Simulation summary

At the LDA level, Y2C electride (space group R-3m) (+3% shear strain between [11-20] and [1-100]) shows a density of states within about 0.2 eV of the Fermi level of 0.951 states/eV per atom and a mean Fermi velocity of 2.216 10⁵ m/s. According to LDA+U, PtO2F2 (space group P-1) has an electron effective mass of 1.82 m_e. According to DD-r²SCANH, CaCd2O3 (space group P-3m1) has a theoretical smallest direct gap of 2.801 eV. At the rVV10 level, WTlOI2Br2 (space group C2/m) shows a formation energy of -1.1 eV/atom. At the rVV10 level, SnSe (space group R-3m) shows a lowest optical phonon at the zone centre (negative if imaginary) of 48.84 cm⁻¹. At the PET-OMat-S+D3(BJ) (machine-learned potential) level, TeS (space group P1) (-3% biaxial strain in the (001) plane, other dimensions held) shows an energy relative to the unstrained cell of 8.268 meV/atom and a mean in-plane stress, positive in tension of -1.934 GPa. According to HSEsol, TiZrBi (space group I4/mmm) has a density of states within about 0.4 eV of the Fermi level of 0.686 states/eV per atom. At the rMS-RPBEl level, PdPt5Ag2 (space group Immm) (+0.8% uniaxial strain along [001]) shows a theoretical band gap of 0.0 eV. At the LDA level, TiPtAl2 (space group P4/mmm) (on the lattice of TiNiAl2) shows a density of states within about 0.2 eV of the Fermi level of 0.329 states/eV per atom and a mean Fermi velocity of 4.039 10⁵ m/s. According to WC, Ru2W2CN (space group I-4m2) (remark: doubtful: it includes the strain energy of another functional's geometry) has a formation energy of 0.1 eV/atom. According to PBEsol, PtPdCd (space group C2/m) (on the lattice of PtPdIn) has a density of states within about 0.2 eV of the Fermi level of 0.587 states/eV per atom. According to HSE06, GaAl3N4 (space group P3m1) (+2.4% uniaxial strain along [0001], other dimensions held) has a theoretical smallest direct gap of 4.408 eV. In the lab, Al0.75Ga0.25N (alloy, wurtzite, P63mc) shows a band gap of 5.25 eV (film, 300 K, deep-UV photoluminescence). At the PBEsol level, Ba3Sn2PbO9 (space group P-3m1) shows a theoretical band gap of 0.0 eV. At the r2SCAN level, WZnAl2 (space group I-4m2) (remark: without LO-TO splitting) shows a highest zone-center phonon of 366 cm-1. According to HSE06, Cs2CuAuO4 (space group Amm2) (remark: doubtful: two programs disagree under PBEsol) has a lattice constant a of 5.740 Å and a lattice constant b of 5.331 Å. According to r2SCAN, BeAg2SnSe4 (space group I-42m) has a volume of 24 Å³/atom.